{"compound": "LiNiO2", "space_group": "C2/m", "method": "r2SCAN+U", "density [g/cm³]": 4.84, "observed": "LiNiO2 (layered, R-3m): density 4.8 g/cm³ (theoretical (crystallographic) density)"}
{"compound": "PbFe4TeO9", "space_group": "Pmc2_1, #26", "method": "r²SCAN", "largest atomic moment [μB]": 3.75, "magnetisation [T]": 0.00, "lead of parallel spins over the best other order [meV per magnetic atom]": -274}
{"compound": "Ca2GaSnN3", "space_group": "Pnma, #62", "method": "HSE06", "theoretical band gap [eV]": 2.49}
{"compound": "InTa3N6", "space_group": "Pna2_1, #33", "method": "r²SCAN", "energy of formation [eV/atom]": -0.92}
{"compound": "FeGa3O6", "space_group": "P-6m2, #187", "method": "HSE06", "theoretical band gap [eV]": 3.08, "observed": "Ga1.5Fe0.5O3 (alloy, C2/m): band gap 2.78 eV (film, doped, optical transmission)"}
{"compound": "AcScHfO5", "space_group": "Fdd2, #43", "method": "r²SCAN", "net moment [μB/atom]": 0.00}
{"compound": "LaSc3O6", "space_group": "P2_1/c, #14", "method": "r²SCAN", "volume [Å³/atom]": 12.9}
{"compound": "ZnGa3ON3", "space_group": "P1, #1", "method": "r2SCAN+rVV10", "volume [Å³/atom]": 11.4}
{"compound": "Y4O5", "space_group": "I2_12_12_1, #24", "method": "r2SCAN+rVV10", "energy of formation [eV/atom]": -3.58}
{"compound": "Zr2Ir3Pt3", "space_group": "P4mm", "method": "the RPA on a reaction (on r2SCAN's orbitals, with some energies from r2SCAN)", "remark": "from its rivals", "energy given off on taking up N2 by the RPA [eV per molecule]": 1.05}
{"compound": "Al2IrO5", "space_group": "P21/c", "method": "r²SCAN", "energy of formation [eV/atom]": -2.40}
{"compound": "TiV2O6", "space_group": "Fdd2, #43", "method": "r2SCAN+U", "density [g/cm³]": 4.07, "energy above competing phases [meV/atom]": 39}